DFT results

With GGA-PBEsol, we obtain for Sc<sub>4</sub>AlN<sub>5</sub> (scandium aluminum nitride) (R-3m, No. 166) ((0001)-plane biaxial strain: -1.2%) an E<sub>strained</sub> − E<sub>unstrained</sub> of 5.207 meV/atom and a mean in-plane normal stress in the tension-positive convention of -6.564 GPa. Calculations on ScGa<sub>3</sub>O<sub>6</sub> (scandium gallium oxide) (Cm, No. 8) ((001)-plane biaxial strain: +2%) with GGA-PBEsol yield an E<sub>strained</sub> − E<sub>unstrained</sub> of 8.139 meV/atom and a mean in-plane normal stress in the tension-positive convention of 6.087 GPa. Calculations on double perovskite LiSr<sub>2</sub>ReO<sub>6</sub> (Fm-3m, No. 225) (uniaxially strained by +2% along [111]) with GGA-PBEsol yield an E<sub>strained</sub> − E<sub>unstrained</sub> of 2.452 meV/atom and a σ (uniaxial, tension positive) of 3.242 GPa. With PBE+D3(BJ), we obtain for InB<sub>3</sub>N<sub>3</sub>As (Pmm2, No. 25) (pressure: 2 GPa) a longest In–neighbour distance in the first coordination sphere of 2.210 Å and a relative volume variation of -11.36 %. Calculations on the Mo-Ru compound MoRu (P-6m2, No. 187) with GGA-PBEsol yield a mean atomic volume of 14.3 A^3/atom. Calculations on B<sub>2</sub>CSe (P3m1, No. 156) (lattice fixed to that of B<sub>2</sub>CS) with rev-vdW-DF2 yield a minimum optical phonon frequency ω<sub>min</sub> at the Γ point (imaginary modes negative) of 172.0 1/cm. With PBE+U, we obtain for Li2Ni2SbO6 (C2221) an a-axis length of 5.273 Å, a lattice constant b of 8.908 Å and a c-axis length of 10.07 Å. Measurements on GaSe (P63/mmc) find a volume of 24.13 Å³/atom (diffraction). With r2SCAN+D4, we obtain for GaSe (gallium selenide) (C2/m, No. 12) a mean atomic volume of 25.5 A^3/atom. Measurements on In0.5Ga0.5N (alloy, wurtzite, P63mc) find a band gap of 1.75 eV (film, 295 K, optical absorption). With HSE03, we obtain for GaInN<sub>2</sub> (gallium indium nitride) (P3m1, No. 156) a calculated E<sub>gap</sub> of 1.21 eV. In experiments on GeS0.25Se0.75 (alloy, Pnma), the band gap is 1.27 eV (nanostructure, diffuse reflectance). With rev-vdW-DF2, we obtain for Ge<sub>4</sub>SSe<sub>3</sub> (Pmc2<sub>1</sub>, No. 26) (uniaxial ε_[100] = -3%, ε<sub>⊥</sub> = 0) a calculated E<sub>gap</sub> of 0.50 eV. Calculations on W<sub>3</sub>TaGeSi<sub>7</sub> (Cm, No. 8) with r²SCAN yield a density of 9.984 g/cm3, a mean NN distance of 2.615 Å, an a-axis length of 8.560 Å, a lattice constant b of 3.234 Å, a c-axis length of 12.58 Å and a lattice angle β of the conventional cell of 106.9 degrees. With GGA-PBE, we obtain for CsLi3S2 (P-3m1) (+1% biaxial strain in the (0001) plane) a calculated E<sub>gap</sub> of 2.70 eV. When MnZn (Pm-3m) is measured, the volume is 14.47 Å³/atom (diffraction). With r²SCAN, we obtain for the Mn-Zn compound MnZn (Pm-3m, No. 221) (remark: doubtful) a mean atomic volume of 14.4 A^3/atom. With RPBE, we obtain for the Y-Fe-Al compound YFe<sub>4</sub>Al<sub>8</sub> (I4/mmm, No. 139) (remark: doubtful: it includes the strain energy of another functional's geometry) an enthalpy of formation of -0.41 eV/atom. When unstrained KNbO3 (P4mm) is measured, the volume is 12.98 Å³/atom (diffraction). Calculations on KNbO3 (Pm-3m) (-0.8% uniaxial strain along [111]) with MACE-MPA-0 (machine-learned potential) yield a mean atomic volume of 13.3 A^3/atom. Calculations on ZnIn<sub>2</sub>Te<sub>4</sub> (zinc indium telluride) (I-4, No. 82) ((001)-plane biaxial strain: -0.8%) with PBE+D3 yield a mean atomic volume of 33.5 A^3/atom. Calculations on B20 CoSi (P2<sub>1</sub>3, No. 198) (strained +3% in shear between [001] and [110]) with GFN1-xTB (tight binding) yield a minimum optical phonon frequency ω<sub>min</sub> at the Γ point (imaginary modes negative) of 163.4 1/cm. Calculations on Zn<sub>5</sub>S<sub>3</sub>SeTe (R3m, No. 160) with GGA-PBE yield a mean atomic volume of 23.1 A^3/atom. Calculations on Ga3B3N5As (Cm) with GGA-PBEsol yield a mean atomic volume of 11.1 A^3/atom. Calculations on w-BAs with GGA-PBEsol yield an energy relative to zinc blende of 7.90 meV/atom. With GGA-PBEsol, we obtain for orthorhombic-I HfO<sub>2</sub> (Pbca, No. 61) ((100)-plane biaxial strain: -0.8%) an E<sub>strained</sub> − E<sub>unstrained</sub> of 1.427 meV/atom and a mean in-plane normal stress in the tension-positive convention of -2.180 GPa. Calculations on MgCdSnGeO<sub>6</sub> (R3, No. 146) (uniaxially strained by -1% along [1-100]) with GGA-PBEsol yield a mean atomic volume of 10.9 A^3/atom. With GGA-PBEsol, we obtain for Li<sub>2</sub>BiNbO<sub>6</sub> (lithium bismuth niobium oxide) (Fm-3m, No. 225) an enthalpy of formation of -1.75 eV/atom. Calculations on the Ta-Mo compound TaMo (R-3m, No. 166) with GGA-PBE yield a N(E) within ~0.2 eV of E<sub>F</sub> of 0.920 states/eV per atom.